rhombohedral Cu$_{2}$CdZn$_{2}$O$_{5}$ (R3m, no. 160) was studied in MACE-MPA-0 (machine-learned potential), where its bulk modulus equals 113 GPa.
trigonal NiCo$_{5}$Pd$_{2}$ (P3m1, no. 156) was studied in MACE-MPA-0 (machine-learned potential), where its bulk modulus equals 188 GPa.
monoclinic ordered Hf$_{0.5}$Ti$_{0.5}$WSi$_{2}$ (Pm, no. 6) was studied in PET-OMat-S (machine-learned potential), where its bulk modulus equals 181 GPa.
Within SevenNet-l3i5 (machine-learned potential), cubic CaFeH$_{3}$ (Pm$\bar{3}$m, no. 221) is found to have a bulk modulus of 113 GPa.
Within rVV10, cubic zirconium nitride is found to have a bulk modulus of 242 GPa. Experiment gives it a bulk modulus of 216 GPa (single crystal, from measured single-crystal elastic constants).
Within SevenNet-0 (machine-learned potential), Hf5TaN6 (Amm2) is found to have a bulk modulus of 298 GPa.
rhombohedral ordered Mg$_{0.6}$Zn$_{0.4}$O (R$\bar{3}$m, no. 166) was studied in rigid-ion Morse (force field), where its bulk modulus equals 177 GPa.
Within DFT-PBEsol, tetragonal YScN$_{2}$ (I4$_{1}$/amd, no. 141) is found to have a bulk modulus of 188 GPa.
tetragonal Ru$_{2}$PtNi (P4/mmm, no. 123) was studied in DFT-PBEsol, where its bulk modulus equals 301 GPa.
tetragonal Ba$_{2}$TiTaO$_{6}$ (P4/mmm, no. 123) was studied in SevenNet-0 (machine-learned potential), where its bulk modulus equals 154 GPa.
Al2NP (P3m1) was studied in DFT-PBEsol, where its bulk modulus equals 117 GPa.
monoclinic CsH$_{2}$SbO$_{4}$ (P2$_{1}$, no. 4) was studied in MACE-MPA-0 (machine-learned potential), where its bulk modulus equals 17 GPa.
Within DFT-PBE, CsCl-type TiZn (optimized from the CsCl prototype) is found to have a bulk modulus of 113 GPa.
orthorhombic TaIrV (Pnma, no. 62) was studied in DFT-PBEsol, where its bulk modulus equals 249 GPa.
trigonal lanthanum yttrium oxide (LaYO$_{3}$) (P3m1, no. 156) was studied in DFT-PBEsol, where its bulk modulus equals 133 GPa.
Within AM05, trigonal zinc silicon nitride (ZnSiN$_{2}$) (P3m1, no. 156) is found to have a bulk modulus of 178 GPa.
Within DFT-PBEsol, orthorhombic lithium chromate (Li$_{2}$CrO$_{4}$) (Cmcm, no. 63) is found to have a bulk modulus of 55 GPa.
tetragonal Ni$_{3}$CuAl$_{4}$ (P4/mmm, no. 123) was studied in PET-OMat-S (machine-learned potential), where its bulk modulus equals 148 GPa.
Within PET-OMat-S (machine-learned potential), Mg (Fm-3m) is found to have a bulk modulus of 28 GPa. Measurements on Mg (P63/mmc) find a bulk modulus of 35.7 GPa.
cubic YGa$_{3}$ (Pm$\bar{3}$m, no. 221) was studied in DFT-PBEsol, where its bulk modulus equals 76 GPa.
Within CHGNet 0.3.0 (machine-learned potential), rocksalt scandium nitride (Fm$\bar{3}$m, no. 225) is found to have a bulk modulus of 171 GPa. As measured, ScN (Fm-3m) has a bulk modulus of 221 GPa (powder, synchrotron XRD in a diamond anvil cell to 53.9 GPa).
Within PET-OMat-S (machine-learned potential), orthorhombic ordered Hf$_{0.25}$Zr$_{0.75}$N (Cmmm, no. 65) is found to have a bulk modulus of 239 GPa.
Within DFT (LDA), hexagonal NaVSeS (P$\bar{6}$m2, no. 187) is found to have a bulk modulus of 80 GPa.
Within PET-OMat-S (machine-learned potential), ZrNb2MoN4 (P3m1) is found to have a bulk modulus of 279 GPa.